Computed values

Task: estimate the OFR2 result for BaNbP2O8 (C2/m) (+1.5% uniaxial strain along [100]) (remark: doubtful: a missing or small moment may come from starting with too little spin, or none).
Answer: near-Fermi-level density of states (DOS, window half-width ≈ 0.4 eV) 0.494 states/eV per atom

Task: estimate the evGW0@r2SCAN result for SnPb₃F₄Br₄ (Cm).
Answer: calculated Eg^dir 3.882 eV

Q: What does PET-OMAD-S+D3(BJ) (machine-learned potential) give for Sb2S2Te (R-3m) (-0.75% biaxial strain in the (0001) plane)?
A: The volume is 24.5 Å³ per atom.

Task: estimate the HSE06 result for SrCoS2O8 (C2/m) (on the lattice of BaCoS2O8).
Answer: net spin moment 0.25 μB/atom

Q: What does PBEsol give for TaNO (I4₁md) (-3% (001) biaxial strain) (remark: without LO-TO splitting)?
A: The ω_max(Γ) is 777 1/cm.
Experiment gives unstrained TaNO (P21/c) a highest zone-centre phonon of 835 cm⁻¹ (powder, Raman at ambient conditions).

Task: estimate the TM result for alpha-elemental tin (+2.4% (001) biaxial strain).
Answer: near-Fermi-level density of states (DOS, window half-width ≈ 0.2 eV) 0.055 states/eV per atom, strain energy per atom 5.758 meV atom⁻¹ and average in-plane stress (σxx + σyy)/2 (tensile > 0) 1.120 GPa

Task: estimate the PBEsol result for Fr₂PI₃Br₂ (Cm) (remark: doubtful).
Answer: electron effective mass 0.59 m_0

Task: estimate the PBEsol result for BeZn3SeS3 (Pmm2).
Answer: static k value 8.9

Q: What does SevenNet-0 (machine-learned potential) give for Y₄NO₃ (Pm3̄m) (remark: without LO-TO splitting)?
A: The ω_max(Γ) is 311 1/cm.

Task: estimate the PBEsol+DMFT result for WMoS₃Se (Cm).
Answer: largest local d moment surviving at long times in the paramagnet 0.000 μ_B and maximum instantaneous local moment of a d shell 1.724 μ_B

Task: estimate the HSE06 result for rutile-type ruthenium oxide (+3.38% shear, axes [100] and [001]).
Answer: near-Fermi-level density of states (DOS, window half-width ≈ 0.2 eV) 0.193 states/eV per atom

Q: What does MACE-MPA-0 (machine-learned potential) give for Ba₂Sr₂Ti₂Se₇S (P1)?
A: The volume is 31.6 Å³ per atom.

Q: What does r²SCAN give for Ba₃Ca₅Cd₂ (P1)?
A: The formation enthalpy is -0.11 eV atom⁻¹.

Task: estimate the evGW0@r2SCAN result for zinc-blende aluminium arsenide (F4̄3m) (+0.75% (110) biaxial strain).
Answer: calculated Eg^dir 3.160 eV
Experimentally, unstrained AlAs (zincblende, F-43m) has a smallest direct gap of 3.02 eV (300 K, earlier measurement quoted from literature).

Task: estimate the r2SCAN+SOC result for MnSeF (P3m1) (+2.25% shear, axes [112̄0] and [11̄00]).
Answer: near-Fermi-level density of states (DOS, window half-width ≈ 0.2 eV) 0.327 states/eV per atom, maximum spin magnetic moment on a single atom 4.131 μ_B and maximum on-site orbital magnetic moment (absolute value) 0.012 μ_B

Task: estimate the PET-MAD-S 1.6 (machine-learned potential) result for CsLaO2 (R-3m).
Answer: volume 21.0 Å³ per atom

Task: estimate the TPSS result for CdTaN₂ (P4/mmm) (remark: doubtful: it includes the strain energy of another functional's geometry).
Answer: formation enthalpy -0.01 eV atom⁻¹

Task: estimate the DD-RSH-CAM result for InAl₅P₆ (C222).
Answer: calculated band-gap energy 2.45 eV

Task: estimate the PBEsol+DMFT result for quaternary Heusler MnCoNiSn (F4̄3m).
Answer: largest local d moment surviving at long times in the paramagnet 3.611 μ_B and maximum instantaneous local moment of a d shell 3.747 μ_B

Task: estimate the r²SCAN result for HfSiC2 (P63mc).
Answer: lattice constant a 3.360 Å, length of lattice vector c 10.73 Å, ρ 7.303 g/cm3 and average nearest-neighbor distance ⟨dNN⟩ 1.946 Å

Task: estimate the r²SCAN result for LaTiP₂ (R3̄m) (at the lattice parameters of LaScP₂).
Answer: near-Fermi-level density of states (DOS, window half-width ≈ 0.2 eV) 0.672 states/eV per atom and mean carrier speed at the Fermi energy 3.403 10⁵ m/s

Task: estimate the mBEEF result for CsRbH₂ (R3m).
Answer: electron effective mass 0.52 m_0

Task: estimate the AM05 result for Ruddlesden–Popper Sr3Ti2O7 (I4/mmm) (remark: doubtful: it includes the strain energy of another functional's geometry).
Answer: formation enthalpy -3.10 eV atom⁻¹

Task: estimate the LDA result for Hf3Zr5S4 (Cm) (remark: doubtful: it includes the strain energy of another functional's geometry).
Answer: formation enthalpy -1.26 eV atom⁻¹